Computed values

Calculations on InSeO₃F (P1̄, #2) with HSE06 hybrid DFT yield a theoretical E$_g$^dir of 4.896 eV and a median optical excitation energy of 10.22 eV. Calculations on AlGaInN$_3$ (I2$_1$2$_1$2$_1$) with GGA-PBEsol yield a hole conductivity effective mass (directional harmonic mean) of 0.391 m₀. With r2SCAN meta-GGA, we obtain for Zn$_3$Ir$_4$Si (I4/mmm) a lattice parameter a of 4.205 Å, a cell length c of 12.01 Å, a volumetric mass density of 15.54 g/cc and a ⟨d$_{NN}$⟩ of 2.561 Å. Calculations on Sn$_2$Ir$_2$Mg (Pmmn) with HSE12s yield a near-Fermi-level density of states (DOS, window half-width ≈ 0.2 eV) of 0.321 states/eV per atom and an energy relative to the P$\bar{3}$m1 phase of -32.55 meV atom⁻¹. With HSE06+D3, we obtain for C$_2$H$_6$N$_{10}$O$_2$ (P$\bar{1}$) (at 1.5 GPa) a volume of 8.4 A^3/atom. Measurements on C2H6N10O2 (P-1) at ambient pressure find a volume of 8.73 Å³/atom (153 K, diffraction). Calculations on Hf2Ti4AgSb (Pm) with AM05 yield a near-Fermi-level density of states (DOS, window half-width ≈ 0.2 eV) of 0.918 states/eV per atom. Calculations on ordered SnS$_{0.2}$Te$_{0.8}$ (Imm2) (at 2 GPa) with HSE06 hybrid DFT yield a theoretical energy gap of 0.00 eV. Calculations on Ti5Pt4NiGe5 (R3m) (at 1.5 GPa) with GGA-PBEsol yield a theoretical energy gap of 0.84 eV.